- B1 gallium mononitride: hybrid DFT (HSE06) calculated least direct gap 4.23 eV, density 7.46 g/cm³, energy above competing phases 476 meV/atom [observed: GaN (P63mc): density 6.15 g/cm³ (298 K); GaN (hexagonal, P63mc): band gap 3.4 eV]
- tetragonal Th2HgN2Te2 (P42/nmc, no. 137): hybrid DFT (HSE06) calculated least direct gap 1.77 eV, density 9.12 g/cm³, energy above competing phases 49 meV/atom
- rhombohedral SnAlAcSrO6 (R3, no. 146): hybrid DFT (HSE06) calculated least direct gap 5.27 eV, density 7.53 g/cm³, energy above competing phases 30 meV/atom
- orthorhombic SiSeS (I212121, no. 24): hybrid DFT (HSE06) calculated least direct gap 3.53 eV
- Ba2ZnP2 (Ibam): hybrid DFT (HSE06) calculated least direct gap 1.42 eV
- trigonal Al2In2Sb2O7 (P-3m1, no. 164): hybrid DFT (HSE06) calculated least direct gap 3.60 eV, density 4.44 g/cm³, energy above competing phases 221 meV/atom
- Sr2CdAs2 (Cmc21): DFT (r2SCAN) calculated least direct gap 0.97 eV
- monoclinic ordered Cs0.5K0.5Sn (C2/c, no. 15): r²SCAN+rVV10 calculated least direct gap 1.26 eV
- orthorhombic AgSeF5 (Fmm2, no. 42): hybrid DFT (HSE06) calculated least direct gap 4.93 eV
- tetragonal LuHS (P4/nmm, no. 129): hybrid DFT (HSE06) calculated least direct gap 1.12 eV
- RbKCdSiS4 (I-4): DFT (r2SCAN) calculated least direct gap 3.37 eV
- monoclinic CuLiO2 (C2/m, no. 12): hybrid DFT (HSE06) calculated least direct gap 2.81 eV
- rhombohedral ScMg2SbO6 (R3, no. 146): DFT (r2SCAN) calculated least direct gap 4.46 eV
- trigonal ScLi3P2 (P-3m1, no. 164): hybrid DFT (HSE06) calculated least direct gap 1.63 eV
- GaBr3 (P63/mmc): hybrid DFT (HSE06) calculated least direct gap 2.58 eV
- CuIn3I4 (I-43m): hybrid DFT (HSE06) calculated least direct gap 1.38 eV
- K2O2 (Immm): hybrid DFT (HSE06) calculated least direct gap 4.13 eV
- zincospiroffite (Zn2Te3O8): hybrid DFT (HSE06) calculated least direct gap 4.83 eV, calculated band gap with spin-orbit coupling 4.80 eV, density 5.41 g/cm³, energy above competing phases -12 meV/atom [observed: band gap 3.75 eV (single crystal, optical absorption)]
- trigonal Ga2Rb2Sb2O7 (P-3m1, no. 164): hybrid DFT (HSE06) calculated least direct gap 4.75 eV
- rhombohedral InGeP (R3m, no. 160): DFT (r2SCAN) calculated least direct gap 0.28 eV
- double perovskite AlNaK2H6: hybrid DFT (HSE06) calculated least direct gap 4.01 eV
- orthorhombic TaSr2KO5 (Immm, no. 71): hybrid DFT (HSE06) calculated least direct gap 4.99 eV
- orthorhombic ZnAg2Cl4 (Pmn21, no. 31): r²SCAN+rVV10 calculated least direct gap 2.65 eV
- Zn2PtO4 (P4122): hybrid DFT (HSE06) calculated least direct gap 3.57 eV, density 8.31 g/cm³, energy above competing phases -34 meV/atom